Computed values

formula & space group & system & functional & remark & result & experiment \\
\hline
Sn2Te2Se & - & phosphorus on the selenium site (P(Se)) in a sheet, 1 in 7 & hybrid DFT (HSE06) & - & WF 4.90 eV & - \\
FeIr6Pt & P4/mmm & neutral Ir vacancy (next to 2 Fe, 8 Ir and 2 Pt), 32-atom cell & DFT (r2SCAN) & - & electronic density of states near the Fermi level (within about 0.4 eV) 1.032 states/eV per atom; spin polarisation near the Fermi level 12.44 %; maximum spin magnetic moment on a single atom 3.256 Bohr magnetons & - \\
Ge4STe3 & Cm & neutral O interstitial, 32-atom cell & r2SCAN+rVV10 & - & computed highest occupied to lowest unoccupied eigenvalue gap 0.126 eV & - \\
La3Au4Sn2 & C2/m & - & HSE03 & - & electronic density of states near the Fermi level (within about 0.2 eV) 0.276 states/eV per atom & - \\
K2PdCdHgCl8 & Cm & - & MACE-MPA-0 (machine-learned potential) & - & cell volume per atom 29.4 A^3/atom & - \\
L21 TiCu2Al & - & tungsten on the copper site (W(Cu)), 1 in 16 & DFT-PBEsol & - & substitution energy E_sub 1.17 eV & - \\
La4Ag3Cu(110) & P4/mmm & 10.5 Å film & DFT-PBEsol & - & WF 2.85 eV & - \\
CdZn4S5 & Imm2 & (100) surface, 5.8 Å film & hybrid DFT (HSE06) & - & computed minimum direct energy gap 3.316 eV & CdZn4S5 (alloy, F-43m): band gap = 3.25 eV (film, 190 nm, optical absorption) \\
Ba2Pt6GaAs(11-20) & R-3m & 6.7 Å film & DFT (r2SCAN) & - & WF 4.30 eV & - \\
Be2Ge2PAs3 & C2 & - & DFT-PBEsol & - & bulk modulus K 79 GPa & - \\
Ni2TeSe3 & R-3m & - & r2SCAN+D3(BJ) & - & cell parameter a 7.100 Å; unit-cell parameter c 16.63 Å; calculated density 6.612 g/cc; mean nearest-neighbour (NN) spacing 2.400 Å; mean interlayer distance 5.544 Å & - \\
InGaSe3(010) & Cc & 17.9 Å film & DFT-PBEsol & - & surface energy 0.34 J/m^2 & - \\
ZrTiNb2N4 & P3m1 & neutral N vacancy (next to 3 Nb and 3 Zr), 32-atom cell & DFT (r2SCAN) & - & electronic density of states near the Fermi level (within about 0.4 eV) 0.349 states/eV per atom & - \\
Sc2TiSnN & P4/mmm & - & DFT (r2SCAN) & - & electronic density of states near the Fermi level (within about 0.4 eV) 0.786 states/eV per atom & - \\
Ga8TeSe5S2 & Pm & germanium on the gallium site (Ge(Ga)) (site 1 of 8), 1 in 32 & HSE06+D3(BJ) & doubtful: it includes the strain energy of another functional's geometry & substitution energy E_sub 2.23 eV & - \\
Ta3Ti3In2 & I4mm & - & r2SCAN+rVV10+SOC & - & cell volume per atom 18.2 A^3/atom & - \\
La2Cu6P3 & P31m & neutral native lanthanum interstitial (La(i)), 33-atom cell & r2SCAN+D3(BJ)-ATM+SOC & - & electronic density of states near the Fermi level (within about 0.4 eV) 0.322 states/eV per atom & - \\
NaAlSi & P4/nmm & neutral silicon antisite on the aluminum site (Si(Al)), 24-atom cell, from the pure elements & DFT (r2SCAN) & - & formation enthalpy 0.84 eV & - \\
orthorhombic copper germanium selenide & Imm2 & molybdenum on the copper site (Mo(Cu)), 10% Mo & DFT-PBEsol & - & electronic density of states near the Fermi level (within about 0.4 eV) 0.272 states/eV per atom & - \\
Ca2Ni3O8(110) & C2/m & 10.0 Å film & BEEF-vdW & doubtful: it includes the strain energy of another functional's geometry & surface energy 1.03 J/m^2 & - \\
CaCo2B2N(100) & I4/mmm & 6.9 Å film & DFT-PBEsol & - & surface energy 2.25 J/m^2 & - \\
BaH2TeO2F4 & Pmn21 & (100) surface, 8.2 Å film & DFT-PBEsol & - & ionization energy 6.99 eV & - \\
Ca4In3 & R-3 & - & DFT-PBEsol & - & cell volume per atom 28.5 A^3/atom & - \\
TaSn2 & I4/mcm & neutral Sn-on-Ta antisite, 24-atom cell & r2SCAN+rVV10 & - & electronic density of states near the Fermi level (within about 0.4 eV) 0.513 states/eV per atom & - \\